Calculated properties

tetragonal Ta2HfC3 (space group I4/mmm, No. 139), Zr replacing Hf, 11.1% Zr-doped / GGA-PBEsol / electronic DOS in a window of about ±0.4 eV centered on the Fermi energy: 0.297 states/eV per atom
monoclinic AlGa2In2As3P2 (space group Cm, No. 8) / SevenNet-l3i5 (machine-learned potential) / compression modulus: 59 GPa
Al2InGaTe3Se (space group Immm) / SevenNet-l3i5 (machine-learned potential) / Debye temperature from elastic constants: 237.6 K
pyrite iridium(IV) oxide, (110)-oriented surface, 3.4 Å thick / GGA-PBEsol / surface formation energy: 1.96 J/m²
orthorhombic Ba5P4 (space group Pnma, No. 62) / CHGNet 0.3.0+D3(BJ) (machine-learned potential) (remark: doubtful) / average volume per atom: 31.8 Å³ per atom; vs experiment: volume 32.10 Å³/atom (diffraction)
tetragonal ordered Sn0.5Si0.5O2 (space group P-421m, No. 113), (100)-oriented surface, 6.8 Å thick / GGA-PBE / computed smallest valence-to-conduction band gap at the same k-point: 1.970 eV
Nb6AsP5 (space group Imm2), (010) surface, 15.0 Å film / GGA-PBEsol / E_vac − EF: 4.68 eV
triclinic Cs4H4Se3SO16 (space group P1, No. 1) / GGA-PBE / CsHSO4–CsHSeO4 mixing energy (P21/c endmembers as reference): 0.642 meV atom⁻¹